DFT results

formula	symmetry	case	theory	computed energy gap [eV]	experiment
O3SrTi	Amm2, no. 38	uniaxial ε_[100] = +1.6%, ε_⊥ = 0	HSE06	3.4	unstrained O3SrTi (perovskite): band gap 3.2 eV (approximate value)
WMoS2Se2	P-6m2	at 4 GPa	optB88-vdW	0.5	WMoS2Se2 (alloy, P63/mmc): optical gap 1.74 eV (nanostructure, UV-Vis absorbance)
Ruddlesden–Popper Ba3O7Zr2	-	-	PBEsol	3.1	-
In2SSe	-	two-dimensional crystal	HSE06@PBE	2.2	-
CdO2Pb	P4mm, no. 99	keeping the PbZnO2 lattice	rev-vdW-DF2	1.0	-
GeO2Pb	P4/nmm, no. 129	-	HSE06@PBE	2.0	-
AsIn2P	P3m1, no. 156	17% unlike-species pairs, P3m1 ordering	HSE06	0.8	-
Al3InO8Zn2	Cm, no. 8	-	HSE06@PBE	3.3	-